ordered Sc0.6In0.2Al0.2N (space group Imm2, no. 44) / PBE0 / volume 11.0 Å³ per atom
zinc sulfide (ZnS) (space group Pmmn, no. 59) / DFT-PBEsol / volume 21.0 Å³ per atom; vs measured: ZnS (10-layer polytype, P63mc): volume 19.76 Å³/atom (diffraction)
HfVN2 (space group P-6, no. 174) / PET-MAD-S 1.6 (machine-learned potential) / volume 10.2 Å³ per atom
Zr3S2Se4 (space group P-3m1, no. 164) / SCAN+rVV10 / volume 24.8 Å³ per atom
CdZn2S3 (space group R3m) / MACE-MPA-0 (machine-learned potential) / volume 22.1 Å³ per atom
NaAgS (space group F-43m) / DFT-r2SCAN / volume 20.5 Å³ per atom
Zr4RuCu (space group Cmmm, no. 65), (100) biaxial strain, ε = +0.5% / PET-OMAD-S (machine-learned potential) / volume 18.7 Å³ per atom
strontium hafnate (SrHfO3) (space group Cmcm, no. 63) / DFT-PBEsol / volume 13.3 Å³ per atom
Zr2PtSi2 (space group Immm, no. 71) / SevenNet-0 (machine-learned potential) / volume 17.2 Å³ per atom
Ta2NbSi (space group Ama2, no. 40), (010) biaxial strain, ε = -1% / DFT-HSE06 / volume 16.4 Å³ per atom
LaYCu2 (space group Amm2, no. 38) / DFT-PBEsol / volume 22.3 Å³ per atom
LaInAl3 (space group I4mm, no. 107) / DFT (LDA) / volume 21.6 Å³ per atom
Sc2TiMgN (space group P4/mmm, no. 123) / DFT-r2SCAN / volume 17.0 Å³ per atom
MoSi2-type Zr2Pd (space group I4/mmm) / PET-OMAD-S (machine-learned potential) / volume 19.4 Å³ per atom; vs measured: volume 19.87 Å³/atom (diffraction)
Cd2SeTe (space group R3m) / PET-MAD-S 1.6 (machine-learned potential) / volume 32.0 Å³ per atom
AgAu5Zn2 (space group I4/mmm, no. 139) / DFT-PBEsol / volume 16.2 Å³ per atom